Calculated properties

compound  symmetry  case  observed  functional  remark  result
IrPt4Ni5  P4/mmm  Pd-on-Pt substitution (PdPt) (site 2 of 2), 25% Pd doping  -  PBEsol+DMFT  -  largest lasting moment of a d shell in the paramagnet 0.391 μB; largest instantaneous moment of a d shell 1.070 μB
Zr2Ti2VC5  R-3m  neutral Ti vacancy, 40-atom cell, from the pure elements  -  r2SCAN  -  formation energy 8.54 eV
K2PtC6N6  P-31m  -  a = 7.393, c = 6.661 Å (296 K, diffraction)  PBEsol  -  lattice constant a 7.386 Å; lattice constant c 6.740 Å
PdPtF8  Imm2  -  -  SCAN+rVV10  doubtful  hole mass (harmonic mean over directions) 3.123 m_e